Computed values

NaHf5S8 (sodium hafnium sulfide) (No. 10); r2SCAN; bulk elastic modulus 56 GPa
Sr3SiO5 (111) surface (No. 130); r²SCAN+rVV10; surface energy per unit area 1.29 J m⁻²
Cu2NiTiO4 (copper nickel titanium oxide) (No. 13); r²SCAN+U; shear modulus μ 50 GPa; Young's modulus 135 GPa
Cs5Mo4AsO16 (No. 2), NM calculation; r2SCAN; ρ 4.29 g cm⁻³; cohesive energy 5.00 eV per atom
Bi6Cu5O12 (P-1); r²SCAN+U+rVV10 (remark: the magnetic order is undecided); highest magnetic moment on any atom 0.67 μ_B; magnetisation μ0M 0.03 T; energy of the lowest non-ferromagnetic order relative to the ferromagnetic state -1 meV per magnetic atom
CsZr2As2N (No. 139); r2SCAN; magnetic moment per atom 0.00 μB per atom
GaAl3O6 (gallium aluminum oxide) (No. 148); HSE06; computed smallest valence-to-conduction band separation at the same k-point 6.99 eV; computed band-gap energy (incl. SOC) 6.93 eV; ρ 4.68 g cm⁻³; signed distance to the hull of all other phases (positive above) 16 meV/atom; vs expt.: GaAl3O6 (alloy, R-3c): band gap = 7.88 eV (film, XPS energy-loss onset)
Cd2TiSn2O8 (cadmium titanium tin oxide) (No. 12); HSE06; computed electronic band gap 3.42 eV
NiAs-type PtSb (10-10) surface; RPBE; E_ads(H) from RPBE -0.03 eV
SnTa2O6 (C2/c); r²SCAN+rVV10; magnetic moment per atom 0.00 μB per atom
LaPaSe2 (R-3m); r2SCAN; volume 26.3 A^3/atom
Ca3(PO4)2 (No. 148); r2SCAN; formation energy from the elements -3.12 eV per atom; vs expt.: Ca3(PO4)2 (phase not stated): formation enthalpy = -4119 kJ/mol (298 K)
PdS2 (palladium sulfide) (No. 2); HSE06 with spin-orbit coupling; minimum direct gap minus fundamental gap from HSE06 with spin-orbit coupling 0.43 eV; spin–orbit lowering of the HSE06 gap Eg 0.00 eV
YHfAu5 (P4/nmm); r2SCAN; shear modulus μ 42 GPa; Young's modulus 115 GPa
Ta3Au4 intermetallic (No. 139); r2SCAN; bulk elastic modulus 190 GPa
Li3SrCaPN4 (101) surface (No. 4); r2SCAN; surface energy per unit area 0.89 J m⁻²
MgTa2B6 (magnesium tantalum boride) (No. 191); r2SCAN; bulk elastic modulus 234 GPa
SnGe2Si2 (C2/m); r²SCAN+rVV10; bulk elastic modulus 73 GPa
wurtzstannite Cu2MnGeSe4; r2SCAN; magnetic moment per atom 0.00 μB per atom
Pb8Zr5Ti3O24 (lead zirconium titanium oxide) (No. 6); HSE06; computed band-gap energy (incl. SOC) 3.35 eV; ρ 7.87 g cm⁻³; signed distance to the hull of all other phases (positive above) 44 meV/atom
CuTiO3 (copper titanium oxide) (No. 2); r²SCAN+U; formation energy from the elements -2.27 eV per atom
CaYCoRuSi2 (No. 115); r2SCAN; ρ 5.14 g cm⁻³; signed distance to the hull of all other phases (positive above) 42 meV/atom; cohesive energy 5.11 eV per atom; Fermi-level density of states 0.54 per eV per atom
Ni3Mn3V4O16 (nickel manganese vanadium oxide) (No. 20); r²SCAN+U; shear modulus μ 58 GPa; Young's modulus 150 GPa
NiCr2O7 (nickel chromium oxide) (No. 63); r²SCAN+U+rVV10 (remark: the magnetic order is undecided); magnetic moment per atom 0.00 μB per atom